{"formula": "strontium acetylide-II", "xc": "GW (G0W0@PBEsol)", "calculated minimum direct band gap [eV]": 4.339}
{"formula": "alpha-trisilicon tetranitride", "case": "+1% (11-20) biaxial strain, out-of-plane dimension fixed", "experimental value": "unstrained Si3N4 (P31c): optical gap = 5.6 eV (powder, diffuse reflectance edge)", "xc": "GGA-PBEsol", "calculated minimum direct band gap [eV]": 4.618}
{"formula": "ordered InP0.5As0.5", "sg": "P-4m2", "case": "under 2 GPa pressure", "xc": "LDA", "remark": "doubtful: the gap is so narrow that the bands may be crossed or inverted", "calculated minimum direct band gap [eV]": 0.100}
{"formula": "ordered AlSb0.25As0.75", "sg": "P-43m", "case": "+2.25% (001) biaxial strain, out-of-plane dimension fixed", "xc": "GGA-PBEsol", "calculated minimum direct band gap [eV]": 0.587}
{"formula": "Ti2Ni2InP", "sg": "R3m", "xc": "GW (G0W0@PBE)", "calculated minimum direct band gap [eV]": 0.554}
{"formula": "PbCdSeTe", "sg": "Pmm2", "xc": "HSE06@PBE", "calculated minimum direct band gap [eV]": 1.797}
{"formula": "ordered Cd0.25Mg0.75S0.75Te0.25", "sg": "P3m1", "xc": "HSE06@PBE", "calculated minimum direct band gap [eV]": 1.743}
{"formula": "CuNaSe", "sg": "P4/nmm", "case": "ε_[110] = +2.4%, uniaxial", "xc": "HSE", "calculated minimum direct band gap [eV]": 1.263}
{"formula": "3C-carborundum", "sg": "F-43m", "experimental value": "smallest direct gap = 6.0 eV (3C, 298 K)", "xc": "HSE06@PBE", "calculated minimum direct band gap [eV]": 5.768}
{"formula": "Al6GaPAs6", "sg": "Cm", "xc": "rSCAN", "calculated minimum direct band gap [eV]": 2.011}
{"formula": "InYN2", "sg": "P3m1", "xc": "HSE", "calculated minimum direct band gap [eV]": 1.825}
{"formula": "Zn4SnS5", "sg": "R3m", "xc": "r²SCAN", "calculated minimum direct band gap [eV]": 1.918}